When orthorhombic perovskite BaTiO3 is calculated with PBEsol (remark: without LO-TO splitting), the highest Γ-point phonon frequency is 520 1/cm. In the lab, it shows a highest zone-centre phonon of 532 cm⁻¹ (Raman scattering).

We ran PBEsol on MgZnO2 [R-3m] (+2% uniaxial strain along [0001], other dimensions held) and found that its static relative permittivity is 18.1.

When rhombohedral ZnPbSTe [R3m, no. 160] is calculated with PBEsol, the ΔH_f is -0.32 eV/atom.

We ran PBE on rhombohedral Sc2O3 [R3m, no. 160] and found that its volume is 12.5 Å³/atom. Experimentally, Sc2O3 (Ia-3) has a volume of 11.80 Å³/atom (diffraction).

When AgYSe2 [P3m1] is calculated with GW (G0W0@PBE), the calculated band gap E_g is 1.40 eV.

When tetragonal Sr2PbTiO6 [P4mm, no. 99] is calculated with SevenNet-0 (machine-learned potential) (remark: doubtful: it relaxed to a cell whose proportions differ from the given one's by over 8%), the Debye temperature from elastic constants is 323.9 K.

We ran HSE06@PBE on trigonal In3GaAl2N6 [P3m1, no. 156] (+1% biaxial strain parallel to (10-10)) and found that its calculated band gap E_g is 1.12 eV.

When orthorhombic TiVGe2Si2 [F222, no. 22] is calculated with LDA, the mean density of states in a window of roughly ±0.2 eV centred on E_F is 0.369 states/eV per atom.

When orthorhombic WZrGe2Si2 [Amm2, no. 38] (with the lattice vectors of WMoGe2Si2) is calculated with PBE, the mean density of states in a window of roughly ±0.4 eV centred on E_F is 0.322 states/eV per atom.

When Ag is calculated with r2SCAN, the volume is 17.3 Å³/atom. Experiment gives Ag (Fm-3m) a volume of 16.87 Å³/atom (diffraction).

We ran PBE on orthorhombic TiSi [Cmmm, no. 65] and found that its volume is 14.6 Å³/atom.

When orthorhombic Pb2HfSnO6 [Pmm2, no. 25] is calculated with SevenNet-l3i5 (machine-learned potential) (remark: without LO-TO splitting), the highest Γ-point phonon frequency is 689 1/cm.

We ran PBE+D3 on trigonal Te [P3121] (+2.25% uniaxial strain along [1-100]) and found that its volume is 34.2 Å³/atom. When unstrained Te (P3121) is measured, the volume is 34.00 Å³/atom (diffraction).

We ran r2SCAN on In3GaP2As2 [Pmm2] and found that its calculated band gap E_g is 0.65 eV.

When β-Ti3Au [Pm-3n] (+1.6% biaxial strain in the (001) plane) is calculated with WC, the volume is 16.5 Å³/atom. Experiment gives unstrained Ti3Au (Pm-3n) a volume of 16.54 Å³/atom (diffraction).

When cubic Fe3N4 [Fd-3m, no. 227] is calculated with PBE (remark: doubtful: it includes the strain energy of another functional's geometry), the ΔH_f is 0.01 eV/atom.